Within DFT (r2SCAN), YNi2 (No. 227) is found to have an atomic volume of 15.1 Å3/atom. Experiment gives it a volume of 15.26 Å³/atom (diffraction).

Within HSE06+D3, PbReO4Cl (No. 31) is found to have an atomic volume of 16.9 Å3/atom. As measured, PbReO4Cl (Pmn21) has a volume of 17.10 Å³/atom (173 K, diffraction).

β-PbO (Pbcm) was studied in HSE06+D3, where its atomic volume equals 18.5 Å3/atom. In the lab, it shows a volume of 19.08 Å³/atom (diffraction).

LiAlGeO4 (No. 74) was studied in DFT (r2SCAN), where its atomic volume equals 9.1 Å3/atom. Experiment gives LiAlGeO4 (R-3) a volume of 11.98 Å³/atom (diffraction).